Task: estimate the DSH result for ZnMgSeTe (R3m) ((0001) biaxial strain, ε = +0.8%).
Answer: calculated energy gap 2.9 eV

Q: What does B3PW91 give for BeO (F4̄3m) (external pressure of 2 GPa)?
A: The calculated energy gap is 9.0 eV.
As measured, BeO (wurtzite, P63mc) at ambient pressure has a band gap of 10.6 eV.

Task: estimate the LMBJ result for CaPtO3 (Cmcm).
Answer: calculated energy gap 2.3 eV

Task: estimate the HSE12 result for SnSi₉ (Imm2).
Answer: calculated energy gap 0.9 eV

Q: What does HSE06 give for Ni₂AgMo (Pmm2) (lattice fixed to that of MoRuNi₂)?
A: The calculated energy gap is 0.0 eV.

Task: estimate the HSE06 result for SrAu2Cd (R-3m).
Answer: calculated energy gap 0.0 eV

Task: estimate the HSE06 result for ZrPbO₃ (P2₁/m) (external pressure of 8 GPa).
Answer: calculated energy gap 3.8 eV

Task: estimate the GLLB-SC result for chalcopyrite MgGeAs₂.
Answer: calculated energy gap 1.6 eV

Q: What does DD-r2SCANH give for CdZnK₂STe₂ (Cm)?
A: The calculated energy gap is 3.1 eV.

Q: What does rMS-RPBEl give for TiHf₂Si₆ (C222)?
A: The calculated energy gap is 0.0 eV.

Task: estimate the r2SCAN result for ScGaN2 (Pmc21) (on the lattice of ScAlN2).
Answer: calculated energy gap 2.0 eV

Task: estimate the PBEsol result for AlInSc₂N₄ (Cmmm) ((100) biaxial strain, ε = -1%).
Answer: calculated energy gap 0.8 eV

Task: estimate the HSE06 result for TiAl3-type Pt₃Ta.
Answer: calculated energy gap 0.0 eV

Q: What does HSE06 give for Mg₅Cd₂Te₇ (R3m)?
A: The calculated energy gap is 2.5 eV.

Task: estimate the HSE06 result for RhMo₂ (Cmme).
Answer: calculated energy gap 0.0 eV

Task: estimate the HSE12s result for IrCaP (P6̄m2).
Answer: calculated energy gap 0.0 eV

Q: What does HSE06 give for GaAuLaBa (F4̄3m)?
A: The calculated energy gap is 0.0 eV.

Task: estimate the HSE06 result for Al₂ScLa (Fm3̄m) (lattice fixed to that of LaScZn₂).
Answer: calculated energy gap 0.0 eV

Q: What does HSE06 give for YMnRuP2 (I-4m2)?
A: The calculated energy gap is 0.0 eV.

Task: estimate the DD-r2SCANH result for cubic CdS (F4̄3m) (+2.4% strain along [111], no Poisson relaxation).
Answer: calculated energy gap 2.5 eV
When unstrained CdS (sphalerite, F-43m) is measured, the band gap is 2.4 eV.

Task: estimate the HSE12s result for AlSc₃N₄ (Pm3̄m) ((001) biaxial strain, ε = +4.5%).
Answer: calculated energy gap 1.6 eV

Task: estimate the ωB97X result for TlCaSbBr₂Cl₄ (C2).
Answer: calculated energy gap 7.8 eV

Task: estimate the LDA result for Ti₂NP (P6₃/mmc).
Answer: calculated energy gap 0.0 eV

Task: estimate the HSE03+SOC result for MgTaPt2 (P4/mmm).
Answer: calculated energy gap 0.0 eV